BiInS₂ in C2/c, monoclinic by HSE06 -> calculated Eg 0.00 eV
BaIrCu₂ in R3̄m, rhombohedral by r²SCAN -> calculated Eg 0.00 eV
Na₂GePoO₆ in P3̄1c, trigonal by HSE06 -> calculated Eg 2.92 eV
ZrSe2 in P21/m by HSE06 -> calculated Eg 1.29 eV; vs measured: ZrSe2 (1T, P-3m1): band gap 1.1 eV
Eu₂YbWO₆ in C2/m, monoclinic by HSE06 -> calculated Eg 0.88 eV
K5ThF9 in Cmc21 by HSE06 -> calculated Eg 8.20 eV
AgO in P2₁/c, monoclinic by GW (G₀W₀@HSE06) -> calculated Eg 0.98 eV; vs measured: band gap 1.1 eV (upper end of a quoted experimental range)
MnGaCr₂Te₆ in R3, rhombohedral by r²SCAN+rVV10 -> calculated Eg 0.00 eV
CsRb(NH₂)₂ in Pm, monoclinic by HSE06 -> calculated Eg 3.41 eV
CsMg₂Hg₂As₃ in P4̄m2, tetragonal by r²SCAN+rVV10 -> calculated Eg 0.60 eV
C₄H₇N₃O₂S in P2/c, monoclinic by r²SCAN+rVV10 -> calculated Eg 3.43 eV
SrYSe₂F in P4/nmm, tetragonal by r²SCAN -> calculated Eg 0.38 eV
RbAl(SeO₄)₂ in P3̄m1, trigonal by r²SCAN -> calculated Eg 3.94 eV
Na₆Ni₃MnSb₂O₁₂ in P2, monoclinic by HSE06 -> calculated Eg 2.83 eV
RaCoOsO6 in P312 by HSE06 -> calculated Eg 1.83 eV
Ba₂Au₂Al in C2/m, monoclinic by r²SCAN -> calculated Eg 0.00 eV
BiSc(BO₃)₂ in R3̄, rhombohedral by HSE06 -> calculated Eg 5.13 eV
C₁₀H₂₀Cl₂N₄Pd in P2₁/c, monoclinic by HSE06 -> calculated Eg 3.56 eV
TaMnRhGa in F4̄3m, cubic by r²SCAN -> calculated Eg 0.23 eV
K₂UPu₂S₆ in C2/m, monoclinic by HSE06 -> calculated Eg 2.30 eV
Na₂PtRh₂O₆ in C2/m, monoclinic by HSE06 -> calculated Eg 3.01 eV
Ni2SiO4 in Fd-3m by HSE06 -> calculated Eg 4.93 eV
BiH₄Cl in P2₁/m, monoclinic by HSE06 -> calculated Eg 0.80 eV
Ba₂Mg₆AgGa in R3̄m, rhombohedral by r²SCAN -> calculated Eg 0.00 eV
RbNaCuF₆ in Ima2, orthorhombic by HSE06 -> calculated Eg 0.00 eV
C₁₆H₁₄O₆ in P1̄, triclinic by r²SCAN+rVV10 -> calculated Eg 1.17 eV
CsRbPb₂Sb₂ in P3m1, trigonal by HSE06 -> calculated Eg 0.68 eV
Cs2KF3 in Immm by HSE06 -> calculated Eg 7.40 eV
Ag₃TaF₈ in C2/c, monoclinic by HSE06 -> calculated Eg 4.20 eV
Y₁₁Nb₃O₂₄ in P1, triclinic by HSE06 -> calculated Eg 4.81 eV
InMo2O7F in P2/c by HSE06 -> calculated Eg 3.85 eV
BaAgBiSe₃ in P2₁/m, monoclinic by r²SCAN+rVV10 -> calculated Eg 1.17 eV